{"compound": "Sr2PdH4", "space_group": "I4/mmm", "method": "MACE-MPA-0 (machine-learned potential)", "bulk modulus [GPa]": 38}
{"compound": "Sn3Ba2O8", "space_group": "C2/m, #12", "method": "PBEsol", "bulk modulus [GPa]": 103}
{"compound": "Zr4Sn3HfN2", "space_group": "Fmmm, #69", "method": "PBEsol", "bulk modulus [GPa]": 116}
{"compound": "Li7O2I3", "space_group": "I4/mmm, #139", "method": "PBEsol", "bulk modulus [GPa]": 28}
{"compound": "TiZnF6", "space_group": "Fm-3m, #225", "method": "PET-MAD-S 1.6 (machine-learned potential)", "bulk modulus [GPa]": 89}
{"compound": "Rb2FeIr3As4", "space_group": "C222", "method": "PET-OMat-S (machine-learned potential)", "bulk modulus [GPa]": 58}
{"compound": "Os2SrO6", "space_group": "P-31m, #162", "method": "PBEsol", "bulk modulus [GPa]": 100}
{"compound": "Al3Pd2IrY3", "space_group": "P-62m, #189", "method": "PET-OMat-S (machine-learned potential)", "bulk modulus [GPa]": 97}
{"compound": "GaHg2AuTe4", "space_group": "I-42m, #121", "method": "MACE-MPA-0 (machine-learned potential)", "bulk modulus [GPa]": 37}
{"compound": "Cd4La3CaSi4", "space_group": "C2/m, #12", "method": "PBEsol", "bulk modulus [GPa]": 64}
{"compound": "Ti3Al", "space_group": "Pmmn", "method": "PET-OMAD-S (machine-learned potential)", "bulk modulus [GPa]": 111, "observed": "Ti3Al (P63/mmc): bulk modulus = 113 GPa"}
{"compound": "InK4I3Br2", "space_group": "C2/m, #12", "method": "PBEsol", "bulk modulus [GPa]": 14}
{"compound": "Ag3Ti2Hf", "space_group": "P4/mmm, #123", "method": "PBEsol", "bulk modulus [GPa]": 127}
{"compound": "Rh5IrV2", "space_group": "I4/mmm, #139", "method": "PET-OMAD-S (machine-learned potential)", "bulk modulus [GPa]": 277}
{"compound": "ScAsO4", "space_group": "P2_1/c, #14", "method": "PBEsol", "bulk modulus [GPa]": 197}
{"compound": "GaPtZrLi", "space_group": "F-43m, #216", "method": "PET-MAD-S 1.6 (machine-learned potential)", "bulk modulus [GPa]": 132}